Calculated properties

| crystal | space group | case | functional | remark | result | observed |
|---|---|---|---|---|---|---|
| WF3 | C2/m | - | r²SCAN+rVV10 | - | cell volume per atom 11.6 A^3/atom | - |
| monoclinic Cs2RbNbSe3Te | Cm | - | MACE-MPA-0 (machine-learned potential) | - | cell volume per atom 42.3 A^3/atom | - |
| orthorhombic Al4N3As | Pmm2 | lattice parameters set to Ga4N3As values | r2SCAN | - | DOS near E_F (about ±0.2 eV) 0.086 states/eV per atom | - |
| monoclinic Hf2TiO6 | C2/m | - | BLYP | - | average ε_∞ 4.536; long-wavelength index of refraction (isotropic average) 2.130 | - |
| FeIr7 | Fm-3m | - | PBEsol | not the ground state | K_0 342 GPa | - |
| InAlSb2 | R3m | +1.6% uniaxial strain along [11-20], other dimensions held | PBEsol | - | strain energy E_s 2.097 meV atom⁻¹; longitudinal stress in uniaxial tension (+) or compression (−) 1.302 GPa | - |
| trigonal Ge2SSe2Te | P3m1 | - | HSE06 | doubtful: it includes the strain energy of another functional's geometry | formation energy -0.05 eV/atom | - |
| In2TeSe | Cm | - | MACE-MPA-0+D3(BJ) (machine-learned potential) | doubtful: it relaxed to a cell whose proportions differ from the given one's by over 8%; without LO-TO splitting | maximum zone-center phonon frequency (no LO-TO splitting) 189 1/cm | - |
| rhombohedral MgZn2Ga2O6 | R3m | - | optB88-vdW | - | theoretical band-gap energy 1.45 eV | - |
| monoclinic Lu2BiAsO8 | C2 | -2.4% equibiaxial strain in (001) | r²SCAN+rVV10 | - | theoretical direct gap E_g,dir 2.104 eV | - |
| CSe2 | Cmce | at 4.5 GPa | PBEsol+D3(BJ) | without LO-TO splitting | maximum zone-center phonon frequency (no LO-TO splitting) 1216 1/cm | - |
| tetragonal MgSnO2 | I4mm | +1% equibiaxial strain in (100) | rVV10 | - | minimum optical phonon frequency ω_min at the Γ point (imaginary modes negative) 198.7 1/cm | - |
| tetragonal BaPtZn2Sn | I4mm | - | PET-OMat-S (machine-learned potential) | - | shear modulus (VRH average) 16.09 GPa; VRH-averaged elastic modulus E 44.09 GPa; elastic stiffness constant C11 88.84 GPa; elastic stiffness constant C12 25.14 GPa; elastic stiffness constant C13 52.06 GPa; elastic stiffness constant C33 76.62 GPa | - |
| Ru2Ni4Al3Ge3 | I4/mmm | - | PBEsol | - | formation energy -0.44 eV/atom | - |
| tetragonal Li3Zn | I4/mmm | - | HSE06 | - | DOS near E_F (about ±0.2 eV) 0.338 states/eV per atom; average v_F 9.775 10⁵ m/s | - |
| monoclinic MnVSe4 | P2/m | - | HISS | - | max. atomic spin moment m_s 3.855 μ_B | - |
| Ba3S2Se | P-3m1 | - | PBEsol | - | formation energy -2.13 eV/atom | - |
| hexagonal BaO | P63/mmc | - | HSE06 | - | theoretical direct gap E_g,dir 3.462 eV | BaO (NaCl type, Fm-3m): smallest direct gap = 3.98 eV (single crystal, 2 K, direct gap at X point) |
| monoclinic MgZn2Al3 | P2/m | - | PBEsol | - | cell volume per atom 16.4 A^3/atom | - |
| hexagonal WNi3 | P63/mmc | - | AM05 | - | theoretical band-gap energy 0.00 eV | - |
| hexagonal TiSiC2 | P63mc | -4.5% equibiaxial strain in (10-10) | vdW-DF-cx | - | theoretical direct gap E_g,dir 0.943 eV | - |
| Lu2AsBi | R-3m | +2.4% biaxial strain in the (0001) plane, other dimensions held | CHGNet 0.3.0 (machine-learned potential) | - | strain energy E_s 9.815 meV atom⁻¹; avg. in-plane stress (+ = tension) 2.344 GPa | - |
| rhombohedral Sr2RuGa | R3m | P = 3 GPa | HSE06 | - | DOS near E_F (about ±0.2 eV) 0.692 states/eV per atom; average v_F 4.270 10⁵ m/s | - |
| PtCu2In | P4/mmm | - | PBEsol | - | DOS near E_F (about ±0.2 eV) 0.383 states/eV per atom; average v_F 6.995 10⁵ m/s; shear modulus (VRH average) 52.82 GPa; VRH-averaged elastic modulus E 143.2 GPa; elastic stiffness constant C11 225.9 GPa; elastic stiffness constant C12 143.3 GPa | - |
| monoclinic ordered Hf2In0.5Ga0.5 | C2/m | - | r2SCAN | doubtful: it relaxed to a cell whose proportions differ from the given one's by over 8% | DOS near E_F (about ±0.2 eV) 0.379 states/eV per atom | - |
| monoclinic W2O2Cl5F | C2/m | - | HSE06 | - | DOS near E_F (about ±0.4 eV) 0.444 states/eV per atom | - |
| rhombohedral In3P2 | R-3m | - | GFN1-xTB (tight binding) | - | cell volume per atom 21.9 A^3/atom | - |
| tetragonal Ca4BiS2I | I4/mmm | - | HSE06 | - | cell volume per atom 29.0 A^3/atom | - |
| hexagonal BaNiO3 | P63mc | +2% equibiaxial strain in (0001) | r2SCAN | doubtful | cell volume per atom 13.7 A^3/atom | unstrained BaNiO3 (P63mc): volume = 13.20 Å³/atom (diffraction) |
| cubic ZrAuGa | F-43m | - | r2SCAN | - | CBM effective mass 0.45 m_e | - |
| orthorhombic CsCuSe | Cmcm | - | PBEsol | - | shear modulus (VRH average) 6.26 GPa; VRH-averaged elastic modulus E 16.62 GPa; VRH Poisson's ratio 0.328; polycrystalline longitudinal sound velocity 2.379 km s⁻¹; polycrystalline transverse sound velocity 1.203 km s⁻¹ | - |
| tetragonal Nb4WCr | P4/mmm | - | SevenNet-l3i5 (machine-learned potential) | without LO-TO splitting | maximum zone-center phonon frequency (no LO-TO splitting) 241 1/cm | - |